monoclinic ZnHPTeO6 (P21), (0 0 1) facet
functional: r²SCAN+D4
VBM depth below vacuum: 6.55 eV

rhombohedral Rb2Ba5F12 (R-3m), (0001) facet
functional: r²SCAN+rVV10
VBM depth below vacuum: 4.92 eV

tetragonal LiLa2CuO2Se2 (P4/nmm), (1 0 4) facet
functional: DFT (r2SCAN)
VBM depth below vacuum: 3.48 eV

cubic SrBr2 (Pa-3), (1 1 1) facet
functional: r²SCAN+rVV10
VBM depth below vacuum: 7.30 eV

monoclinic Cu2ZnSiS4 (P21/m), (1 0 0) facet
functional: r²SCAN+rVV10
VBM depth below vacuum: 5.10 eV

orthorhombic Li3LaN2 (Pmc21), (1 1 0) facet
functional: DFT (r2SCAN)
VBM depth below vacuum: 2.02 eV

RbTaO3 (Pm-3m), (211) surface
functional: DFT (r2SCAN)
VBM depth below vacuum: 6.11 eV

monoclinic BaY2F8 (C2/m), (1 0 0) facet
functional: DFT (r2SCAN)
VBM depth below vacuum: 8.80 eV

orthorhombic ZnBe4Se5 (Cmc21), (5 3 0) facet
functional: r²SCAN+rVV10
VBM depth below vacuum: 6.25 eV

trigonal Cd2ZnTeSe2 (P3m1), (11-20) facet
functional: r²SCAN+rVV10
VBM depth below vacuum: 5.75 eV

cubic Mg5Sn3P6Te2 (I-43m), (1 1 0) facet
functional: r²SCAN+rVV10
VBM depth below vacuum: 5.24 eV

orthorhombic LiMg2AlO4 (Cmmm), (0 2 1) facet
functional: DFT (r2SCAN)
VBM depth below vacuum: 5.77 eV

tetragonal Th2O3Te (P4/nmm), (0 0 1) facet
functional: r²SCAN+rVV10
VBM depth below vacuum: 6.03 eV

orthorhombic KGaP2 (P212121), (0 0 1) facet
functional: DFT (r2SCAN)
VBM depth below vacuum: 2.14 eV

RbCu3Te2 (P-3m1), (0001) surface
functional: DFT (r2SCAN)
VBM depth below vacuum: 2.97 eV

orthorhombic Sc2S3 (Fddd), (0 1 0) facet
functional: DFT (r2SCAN)
VBM depth below vacuum: 5.83 eV

sphalerite (ZnS), (1 1 0) facet
functional: DFT (r2SCAN)
VBM depth below vacuum: 6.31 eV
expt.: ionisation energy = 7.5 eV ((110) face, photoemission)

Sr3TeS2 (Immm), (001) surface
functional: r²SCAN+rVV10
VBM depth below vacuum: 4.24 eV

monoclinic Y2(CN2)3 (C2/m), (1 0 0) facet
functional: DFT (r2SCAN)
VBM depth below vacuum: 5.60 eV

tetragonal Na4SiO4 (P-421c), (1 1 0) facet
functional: DFT (r2SCAN)
VBM depth below vacuum: 3.89 eV

LaBiOS2 (P21/m), (001) surface
functional: r²SCAN+rVV10
VBM depth below vacuum: 5.37 eV

triclinic LuY2CuO6 (P-1), (1 -1 0) facet
functional: DFT (r2SCAN)
VBM depth below vacuum: 6.01 eV

trigonal ZnGeWO6 (P312), (0001) facet
functional: DFT (r2SCAN)
VBM depth below vacuum: 7.62 eV

trigonal SnS2 (P-3c1), (0001) facet
functional: r²SCAN+rVV10
VBM depth below vacuum: 7.16 eV
expt.: SnS2 (P-3m1): ionisation energy = 6.44 eV (single crystal, 300 K, slight surface contamination, possible band bending, XPS)

tetragonal Hf2NiRuSb2 (I-42d), (1 1 0) facet, no spin
functional: DFT (r2SCAN)
VBM depth below vacuum: 4.10 eV

Ga2S3 (C2221), (310) surface
functional: DFT (r2SCAN)
VBM depth below vacuum: 6.55 eV

hexagonal TaOI3 (P63/mcm), (10-10) facet
functional: r²SCAN+rVV10
VBM depth below vacuum: 6.53 eV

hexagonal NaSnN (P63mc), (10-10) facet
functional: r²SCAN+rVV10
VBM depth below vacuum: 3.08 eV

Ba3GaN3 (Cmcm), (010) surface
functional: DFT (r2SCAN)
VBM depth below vacuum: 2.63 eV

chalcopyrite ZnSiAs2 (I-42d), (1 1 0) facet
functional: DFT (r2SCAN)
VBM depth below vacuum: 5.38 eV

orthorhombic KMgBi (Pnma), (1 0 1) facet
functional: DFT (r2SCAN)
VBM depth below vacuum: 2.87 eV

GaTe (R-3m), (0001) surface
functional: r²SCAN+rVV10
VBM depth below vacuum: 5.10 eV
expt.: GaTe (C2/m): ionisation energy = 4.95 eV